Computed values

Crystal & Space group & Functional & Result & experiment \\
\hline
Li₂SiO₃ & C2/m, #12 & r2SCAN0 & E_f -2.72 eV atom⁻¹ & Li2SiO3 (Cmc21): formation enthalpy -1649 kJ/mol (298 K, Kubaschewski's thermochemical tables) \\
NaLi₂BN₂ & I4/mmm, #139 & DFT (r2SCAN) & magnetic moment 0.00 μB per atom & - \\
double perovskite Cs₂CuSbBr₆ & - & HSEsol & theoretical smallest direct gap 2.38 eV; density 4.87 g cm⁻³; signed distance to the hull of all other phases (positive above) 33 meV atom⁻¹ & - \\
Cs₂HgCl₄ & Ama2, #40 & DFT (r2SCAN) & magnetic moment 0.00 μB per atom & - \\
La2Ti3O9 & P4/mmm & DFT (r2SCAN) & atomic volume 12.6 A^3/atom & - \\
RhVO₄ & P2/c, #13 & DFT (r2SCAN) & signed distance to the hull of all other phases (positive above) 33 meV atom⁻¹ & - \\
ordered Cs₂.₅Li₀.₅Sb & P6₃/mmc, #194 & DFT (PBE) & atomic volume 52.5 A^3/atom & - \\
TiV₆Os & Pm3̄, #200 & DFT (r2SCAN) & E_f -0.13 eV atom⁻¹ & - \\
orthorhombic LuNiO₃ & - & r2SCAN+rVV10 & atomic volume 10.1 A^3/atom & LuNiO3 (P21/c): volume 10.31 Å³/atom (diffraction) \\
NaPrTiO₄ & P4/nmm, #129 & DFT (r2SCAN) & density 5.03 g cm⁻³; signed distance to the hull of all other phases (positive above) -6 meV atom⁻¹ & - \\
Y₂MnFeO₆ & P2₁/c, #14 & DFT (r2SCAN) & density 5.71 g cm⁻³; total density of states (TDOS) at E_F 0.035 per eV per atom & - \\
Hg₂NI & P6₃/mmc, #194 & DFT (r2SCAN) & E_f 0.22 eV atom⁻¹ & - \\